Calculated properties

Task: estimate the DFT (r2SCAN) result for clinoenstatite-type magnesium metagermanate.
Answer: electron density-of-states effective mass 0.38 mₑ, m*_DOS,h 3.18 mₑ, minimum energy separation to the next conduction band for states near the CBM 2.11 eV, lightest principal electron mass 0.37 mₑ, maximum directional electron effective mass 0.41 mₑ and energy separation between the CBM and the opposite-spin conduction band edge 0.00 eV

Q: What does DFT (r2SCAN) give for Mg2V4O9 (magnesium vanadium oxide) (C2/c)?
A: The shear modulus G is 96 GPa and the elastic modulus is 249 GPa.

Q: What does DFT (r2SCAN) give for Hf3Fe2Si3 (Cmcm)?
A: The max. atomic moment is 1.86 μ_B, the magnetic polarization J is 0.00 T, the absolute DOS spin polarization at E_F is 0.00 % and the energy of the lowest non-ferromagnetic order relative to the ferromagnetic state is -17 meV per magnetic atom.

Task: estimate the DFT (r2SCAN) result for a (11-21) slab of intermetallic Ta2MnFe3 (P6_3/mmc).
Answer: E_surf 2.91 J/m2

Experimentally, CaPtAl (Pnma) has a volume of 19.82 Å³/atom (293 K, diffraction).
Task: estimate the DFT (r2SCAN) result for intermetallic CaPtAl (Pnma).
Answer: average volume per atom 19.9 Å³/atom

Task: estimate the DFT (r2SCAN) result for Cs8Cd8MnIn7F48 (P-1).
Answer: enthalpy of formation -2.79 eV/atom

Task: estimate the r2SCAN+U result for a neutral nickel monovacancy (VNi) in Na4Ni5O10 (sodium nickel oxide) (P-1).
Answer: change in net magnetic moment per vacancy 0.00 μ_B

Q: What does DFT (r2SCAN) give for Sr3Pt2Zn3 (Cmcm)?
A: The D_calc is 7.17 g cm⁻³, the E_compound − E_competing phases is 0 meV/atom, the cohesive energy is 3.29 eV/atom and the Fermi-level density of states is 0.51 per eV per atom.

Task: estimate the hybrid DFT (HSE06) result for Al5Sb3Te3 (Cm).
Answer: computed minimum vertical gap between the valence and conduction bands 1.80 eV and computed electronic band gap E_g with SOC included 1.56 eV

Task: estimate the r2SCAN+rVV10 result for the (221) surface of cubic perovskite SrNbO3 (Pm-3m).
Answer: E_surf 1.63 J/m2

Q: What does DFT (r2SCAN) give for O at infinite dilution in V5Ga2C3 (vanadium gallium carbide) (R-3m)?
A: The solution energy of O on the C site is -2.43 eV, the ΔH_sol(O on C site) at saturation is 1.39 eV and the volume change per O atom substituting for C is 0.6 Å³.

Task: estimate the DFT (r2SCAN) result for Ni2NbSb (nickel niobium antimonide) (Fm-3m).
Answer: D_calc 9.44 g cm⁻³, E_compound − E_competing phases 293 meV/atom, cohesive energy 4.62 eV/atom and Fermi-level density of states 0.68 per eV per atom

Q: What does a hydrogen-like model (on r2SCAN+rVV10's band mass) give for a sodium-for-mercury substitution (NaHg) in Tl2Hg5Te8 (thallium mercury telluride) (I-4m2) (remark: a hydrogen-like estimate)?
A: The trap depth of the deepest defect level, relative to the nearest band edge is 0.00 eV and the donor ionization energy is 0.00 eV.

Q: What does DFT (r2SCAN) give for AuCu3-type LaPd3?
A: The enthalpy of formation is -0.82 eV/atom.

Q: What does r2SCAN0 give for Sr7CrSn8F48 (strontium chromium tin fluoride) (I4/mmm) (remark: the magnetic order is undecided)?
A: The magnetic moment is 0.06 μB per atom.

Q: What does DFT (r2SCAN) give for AgCr3O8 (C2/m)?
A: The max. atomic moment is 2.25 μ_B, the magnetic polarization J is 0.00 T and the energy of the lowest non-ferromagnetic order relative to the ferromagnetic state is -9 meV per magnetic atom.

Task: estimate the DFT (r2SCAN) result for a bromine interstitial (Br_i) in Ta3SiC2 (P6_3/mmc) (remark: with the framework broken).
Answer: binding energy (BE) of one additional Br atom -3.97 eV

Q: What does DFT (r2SCAN) give for a (210) slab of florenskyite (TiFeP)?
A: The E_ad of H using r²SCAN is -0.832 eV.

Task: estimate the optB86b-vdW result for antiperovskite Mn3GaC (Pm-3m).
Answer: computed bandgap 0.00 eV

Q: What does r2SCAN+rVV10 give for a (10-1) slab of intermetallic La2Co (C2/m) (no spin)?
A: The work function φ is 2.56 eV.

Q: What does hybrid DFT (HSE06) give for Mg2In2Te5 (magnesium indium telluride) (P-3m1)?
A: The computed minimum vertical gap between the valence and conduction bands is 1.11 eV and the computed electronic band gap E_g with SOC included is 0.84 eV.

Q: What does hybrid DFT (HSE06) give for LuVO3 (Pnma)?
A: The D_calc is 8.32 g cm⁻³ and the E_compound − E_competing phases is -10 meV/atom.

Q: What does DFT (r2SCAN) give for DyFeBr (R-3m) (remark: 4f levels left out)?
A: The computed bandgap is 0.00 eV.

Q: What does the study of doping limits (r2SCAN, against HSE06's band edges) give for Cu2GeTeS2 (Cc)?
A: The p-type Fermi level limit above E_v is -0.39 eV and the n-type doping limit below the conduction band minimum is -0.018 eV.